Simulation summary

We ran r2SCAN+rVV10 on VSnSe2Te2 (P3m1) and found that its net magnetic moment μ is 0.17 μ_B/atom.
We ran TASK on Al2Co3V (P4/mmm) and found that its net magnetic moment μ is 0.38 μ_B/atom.
We ran r2SCAN+rVV10 on Sn3VS5Se3 (Pm) and found that its net magnetic moment μ is 0.08 μ_B/atom.
We ran BEEF-vdW on RuSrTeO6 (P312) (-2.4% uniaxial deformation along [0001]) and found that its net magnetic moment μ is 0.22 μ_B/atom.
We ran rev-vdW-DF2 on AlInMn2 (P4/mmm) (fixed Mn2InGa cell) and found that its net magnetic moment μ is 1.21 μ_B/atom.
We ran DFT-LDA on Co5NbTi4 (P4/mmm) and found that its net magnetic moment μ is 0.00 μ_B/atom.
We ran DFT-LDA on CrTe2 (Cmcm) and found that its net magnetic moment μ is 0.00 μ_B/atom. Experimentally, CrTe2 (P-3m1) has a saturation moment per atom of 0.7 μB (magnetisation).
When Sr2CuRuFe2Si4 (C222) is calculated with r2SCAN+rVV10, the net magnetic moment μ is 0.47 μ_B/atom.
When Fe5SiAs (P4/mmm) ((001) in-plane biaxial strain of -3%, no out-of-plane cell relaxation) is calculated with PBEsol+SOC, the net magnetic moment μ is 1.19 μ_B/atom.
When NiO (Cmcm) is calculated with AM05, the net magnetic moment μ is 0.00 μ_B/atom.
We ran PBEsol+SOC on AuNiO2 (R-3m) and found that its net magnetic moment μ is 0.22 μ_B/atom.
When AlNiFeTi (F-43m) (under biaxial strain of +3% in the (001) plane) is calculated with PBEsol+SOC, the net magnetic moment μ is 0.07 μ_B/atom.
When FeN4 (P-1) (under biaxial strain of -3% in the (001) plane) is calculated with mBEEF, the net magnetic moment μ is 0.00 μ_B/atom.
We ran rVV10 on B19 TiAu (Pmma) (+1.5% biaxial strain in the (001) plane, other dimensions held) and found that its net magnetic moment μ is 0.46 μ_B/atom.
We ran DFT (r2SCAN) on SnCr2MgO6 (R3) and found that its net magnetic moment μ is 0.60 μ_B/atom.
We ran DFT (r2SCAN) on VCu3 (Pm-3m) (on the lattice of VIr3) and found that its net magnetic moment μ is 0.86 μ_B/atom.